First-principles data

| Compound | Space group | Functional | Remark | Result | experiment |
|---|---|---|---|---|---|
| Y3Si6N11 | P4bm | DFT-HSE06 | - | calculated direct band gap 4.34 eV | - |
| osmium silicide OsSi$_{2}$ | Cmce, no. 64 | DFT-HSE06 | - | calculated direct band gap 1.56 eV | - |
| NaMgBO3 | C2/c | DFT-HSE06 | - | calculated direct band gap 5.66 eV | - |
| Mg3Ge9B36C | R3m | DFT-r2SCAN | - | calculated direct band gap 1.28 eV | - |
| indium gallium aluminum oxide InGa$_{2}$AlO$_{6}$ | C2/c, no. 15 | DFT-HSE06 | - | calculated direct band gap 3.92 eV; calculated density 5.69 g/cc; formation energy with respect to competing phases 39 meV per atom | - |
| La-Au-Bi compound La$_{3}$Au$_{3}$Bi$_{4}$ | I$\bar{4}$3d, no. 220 | DFT-HSE06 | - | calculated direct band gap 0.80 eV | - |
| Al$_{2}$SbP | I$\bar{4}$2d, no. 122 | DFT-HSE06 | - | calculated direct band gap 1.80 eV | - |
| sodium beryllium arsenide NaBeAs | P6$_{3}$/mmc, no. 194 | DFT-HSE06 | - | calculated direct band gap 2.17 eV; bandgap calculated with spin–orbit coupling (SOC) 1.89 eV | - |
| AsTeSe$_{2}$ | P1, no. 1 | rev-vdW-DF2 | - | calculated direct band gap 0.68 eV | - |
| Ag$_{2}$ZnSiTe$_{3}$S | Cm, no. 8 | r2SCANh | - | calculated direct band gap 1.16 eV; bandgap calculated with spin–orbit coupling (SOC) 1.02 eV; calculated density 5.50 g/cc; formation energy with respect to competing phases 78 meV per atom | - |
| yttrium indium oxide Y$_{3}$InO$_{6}$ | R$\bar{3}$, no. 148 | DFT-HSE06 | - | calculated direct band gap 5.39 eV; bandgap calculated with spin–orbit coupling (SOC) 5.21 eV; calculated density 5.51 g/cc; formation energy with respect to competing phases 8 meV per atom | Y1.5In0.5O3 (alloy, Ia-3): band gap = 4.7 eV (film, UV-vis transmission) |
| calcium zinc selenide CaZn$_{4}$Se$_{5}$ | P3m1, no. 156 | DFT-HSE06 | - | calculated direct band gap 2.17 eV; bandgap calculated with spin–orbit coupling (SOC) 2.03 eV; calculated density 4.57 g/cc; formation energy with respect to competing phases 113 meV per atom | - |
| ZB InP | - | DFT-HSE06 | - | calculated direct band gap 1.36 eV; calculated density 4.70 g/cc; formation energy with respect to competing phases -260 meV per atom | band gap = 1.42 eV (Varshni fit to 0 K), density = 4.787 g/cm³ (300 K) |
| orthorhombic perovskite BaTiO$_{3}$ | - | r2SCANh | - | calculated direct band gap 4.00 eV; calculated density 5.99 g/cc; formation energy with respect to competing phases -40 meV per atom | BaTiO3 (P4mm): smallest direct gap = 3.05 eV (298 K, optical absorption); BaTiO3 (perovskite, P4mm): density = 6.02 g/cm³ |
| copper indium gallium oxide Cu$_{2}$InGaO$_{4}$ | P$\bar{3}$m1, no. 164 | DFT-HSE06 | - | calculated direct band gap 3.02 eV; calculated density 6.32 g/cc; formation energy with respect to competing phases 53 meV per atom | - |
| Li2GeF6 | P321 | r2SCAN+rVV10 | - | calculated direct band gap 7.55 eV | - |
| CdIn$_{2}$GeSb$_{4}$ | I$\bar{4}$2m, no. 121 | DFT-HSE06 | - | calculated direct band gap 0.23 eV; bandgap calculated with spin–orbit coupling (SOC) 0.00 eV | - |
| AgSnON | Pmc2$_{1}$, no. 26 | DFT-HSE06 | - | calculated direct band gap 2.12 eV; calculated density 5.73 g/cc; formation energy with respect to competing phases 436 meV per atom | - |
| Sr2OTe | P4/nmm | DFT-HSE06 | - | calculated direct band gap 2.80 eV | - |
| CdGa4As4S | Cm | DFT-HSE06 | - | calculated direct band gap 1.43 eV | - |
| LiNbN2 | Pnma | DFT-HSE06 | - | calculated direct band gap 2.54 eV; calculated density 4.53 g/cc; formation energy with respect to competing phases -30 meV per atom | - |
| ZnBeGe$_{2}$N$_{4}$ | I$\bar{4}$, no. 82 | DFT-HSE06 | - | calculated direct band gap 3.83 eV | - |
| scandium titanium oxide Sc$_{2}$TiO$_{5}$ | Pnma, no. 62 | DFT-HSE06 | - | calculated direct band gap 4.94 eV; calculated density 4.08 g/cc; formation energy with respect to competing phases 46 meV per atom | - |
| iron arsenide FeAs$_{4}$ | C222$_{1}$, no. 20 | DFT-HSE06 | - | calculated direct band gap 1.60 eV | - |
| layered Li$_{2}$Ti$_{3}$O$_{7}$ | - | DFT-HSE06 | - | calculated direct band gap 4.85 eV | - |
| ScSbTe3 | R3m | DFT-HSE06 | - | calculated direct band gap 1.03 eV | - |
| tin oxide Sn$_{2}$O$_{3}$ | P2$_{1}$/c, no. 14 | DFT-HSE06 | - | calculated direct band gap 2.65 eV; calculated density 6.18 g/cc; formation energy with respect to competing phases 10 meV per atom | - |
| Ga$_{5}$As$_{3}$Te$_{3}$ | Cm, no. 8 | DFT-HSE06 | - | calculated direct band gap 0.86 eV | - |
| BaSiN2 | Cmce | DFT-r2SCAN | - | calculated direct band gap 3.57 eV | optical gap = 4.1 eV (roughly, at an unstated temperature) |
| CdBe2Se3 | Cmc21 | DFT-HSE06 | - | calculated direct band gap 3.43 eV | - |
| calcium rhodium oxide CaRh$_{2}$O$_{4}$ | Pnma, no. 62 | r2SCAN0 | - | calculated direct band gap 3.97 eV; calculated density 6.94 g/cc | - |
| M-fergusonite DyTaO$_{4}$ | - | DFT-HSE06 | 4f levels left out | calculated direct band gap 5.91 eV; bandgap calculated with spin–orbit coupling (SOC) 5.69 eV | - |